| crystal | symmetry | theory | remark | computed Eg [eV] | expt. |
|---|---|---|---|---|---|
| γ-PbGe4O9 | - | r2SCAN meta-GGA | - | 4.3 | - |
| Y3SnTe2 | No. 71 | r2SCAN+rVV10 | - | 0.0 | - |
| Rb2TlRhF6 | No. 225 | HSE06 hybrid DFT | - | 4.4 | - |
| C24H20BNa | No. 121 | r2SCAN+rVV10 | - | 4.0 | - |
| Mg4Au5Bi | P4/mmm | HSE06 hybrid DFT | - | 0.0 | - |
| Eu2Co(SO4)2(TeO3)2 | No. 2 | HSE06 hybrid DFT | - | 1.2 | - |
| Na2LiInSb2 | No. 72 | HSE06 hybrid DFT | - | 0.5 | - |
| K3Li2CuF8 | No. 164 | HSE06 hybrid DFT | - | 2.2 | - |
| Au5Zn4Ge | No. 123 | r2SCAN meta-GGA | - | 0.0 | - |
| Fr2NaPmCl6 | Fm-3m | HSE06 hybrid DFT | 4f levels left out | 6.4 | - |
| CuZn2MnS4 | No. 121 | HSE06 hybrid DFT | - | 0.0 | - |
| Rb4PdP2S8 | No. 2 | HSE06 hybrid DFT | - | 2.9 | - |
| Pt(NH3)4Cl2·4NH3 | No. 14 | HSE06 hybrid DFT | - | 5.5 | - |
| Ag2SiAs2 | No. 122 | r2SCAN meta-GGA | - | 0.3 | - |
| cubic PbHfO3 | Pm-3m | HSE06 hybrid DFT | - | 3.5 | PbHfO3 (perovskite, Pbam): band gap = 3.4 eV (optical measurement) |
| AgAu7In2Sn2 | No. 139 | r2SCAN meta-GGA | - | 0.0 | - |
| Ba2IrZnN | No. 123 | r2SCAN+rVV10 | - | 0.0 | - |
| KLu3F10 | P63mc | HSE06 hybrid DFT | - | 9.3 | - |
| PdSeO3 | No. 12 | GW (G₀W₀@r2SCAN) | - | 2.2 | PdSeO3 (P21/m): optical gap = 2.71 eV (nanostructure, 2 layers, UV-vis absorption) |
| Rb2Mg3Br8 | No. 12 | HSE06 hybrid DFT | - | 5.1 | - |
| TbCuPb | No. 186 | r2SCAN meta-GGA | 4f levels left out | 0.0 | - |
| Fr2PtF6 | No. 164 | HSE06 hybrid DFT | - | 4.9 | - |
| ScNbIr2Sb2 | No. 31 | r2SCAN meta-GGA | - | 0.6 | - |
| KRhO2 | No. 166 | HSE06 hybrid DFT | - | 3.3 | - |
| Sr2NiTeO6 | P21/c | HSE06 hybrid DFT | - | 3.8 | Sr2NiTeO6 (C2/m): band gap = 3.71 eV (powder, 298 K, diffuse reflectance) |
| NaSn(C2O4)F·H2O | No. 2 | r2SCAN+rVV10 | - | 3.0 | - |
| NaCeVO5 | No. 15 | HSE06 hybrid DFT | - | 4.0 | - |
| La3YFe4O12 | No. 6 | HSE06 hybrid DFT | - | 3.6 | - |
| C6H14Cl2N2O2Pt | No. 7 | r2SCAN+rVV10 | - | 3.2 | - |
| Ba3SrBi2S | Immm | HSE06 hybrid DFT | - | 1.0 | - |
| TlIn3Br8 | C2/m | HSE06 hybrid DFT | - | 3.3 | - |
| C4H8Br2CdO4Pb2 | P-1 | HSE06 hybrid DFT | - | 4.3 | - |